Calculated properties

We ran CHGNet 0.3.0+D3(BJ) (machine-learned potential) on hexagonal Gd₂O₃ and found that its volume is 14 Å^3/atom. Experiment gives Gd2O3 (Ia-3) a volume of 15.70 Å³/atom (diffraction).
We ran PBEsol on BiRuO₃ (R3c) and found that its volume is 12 Å^3/atom.
When Li₄Cl₃I (R-3m) is calculated with PBE+D3(BJ), the volume is 18 Å^3/atom.
When CuZnS₂ (P3m1) is calculated with PBE, the volume is 19 Å^3/atom.
When ZrTiSi2Ge2 (P2) is calculated with PET-OMat-S (machine-learned potential), the volume is 16 Å^3/atom.
We ran PBEsol on Li₂MnFeV₂O₈ (C2/m) (remark: doubtful) and found that its volume is 11 Å^3/atom.
We ran PBEsol on In₂Ga₃As₄Sb (R3m) and found that its volume is 26 Å^3/atom.
When KF (Fm-3m) is calculated with PET-MAD-S 1.6+D3(BJ) (machine-learned potential), the volume is 18 Å^3/atom. When it is measured, the volume is 19.11 Å³/atom (diffraction).
When SnPb₂S₃ (Immm) is calculated with PBEsol, the volume is 25 Å^3/atom.
When InScAlN₃ (Imm2) is calculated with MACE-MPA-0+D3(BJ) (machine-learned potential), the volume is 11 Å^3/atom.
When HfSnZrTiS₈ (P2/m) is calculated with PBE+D3(BJ), the volume is 21 Å^3/atom.
We ran PBEsol on CuO (P42/mmc) and found that its volume is 11 Å^3/atom. Experiment gives CuO (C2/c) a volume of 10.11 Å³/atom (diffraction).
When Ag₃BiSe₃ (R3c) is calculated with PET-OMAD-S+D3(BJ) (machine-learned potential), the volume is 22 Å^3/atom.
We ran CHGNet 0.3.0 (machine-learned potential) on B20 NiSi (P2₁3) and found that its volume is 11 Å^3/atom. As measured, NiSi (Pnma) has a volume of 12.10 Å³/atom (diffraction).
We ran r2SCAN+rVV10 on GeIn₂Te₄ (R-3m) and found that its volume is 30 Å^3/atom.
When Zn₂CdS₃ (Cmc2₁) is calculated with PET-OMat-S (machine-learned potential), the volume is 22 Å^3/atom.
We ran PBEsol on Y₂GeMoS₈ (I-4m2) and found that its volume is 24 Å^3/atom.
We ran PBE+D3 on zinc-blende HgTe and found that its volume is 36 Å^3/atom. As measured, it has a volume of 33.50 Å³/atom (diffraction).
When Hf₃Ni₂Si₃ (Cmcm) is calculated with SevenNet-l3i5 (machine-learned potential), the volume is 15 Å^3/atom. When Hf3Ni2Si3 (Cmcm) is measured, the volume is 15.35 Å³/atom (diffraction).
We ran PBE on Zn₄Sn₂SiGeN₈ (P1) and found that its volume is 12 Å^3/atom.
When GaVGe₂ (P3m1) is calculated with PBEsol, the volume is 19 Å^3/atom.
When Li₂TaNbO₆ (R3) is calculated with r2SCAN, the volume is 11 Å^3/atom.
When InGa₃Al₄O₁₂ (R3) is calculated with MACE-MPA-0 (machine-learned potential), the volume is 10 Å^3/atom.
We ran PBE+D3(BJ) on brucite (MgH₂O₂) and found that its volume is 8 Å^3/atom. Experimentally, it has a volume of 8.20 Å³/atom (diffraction).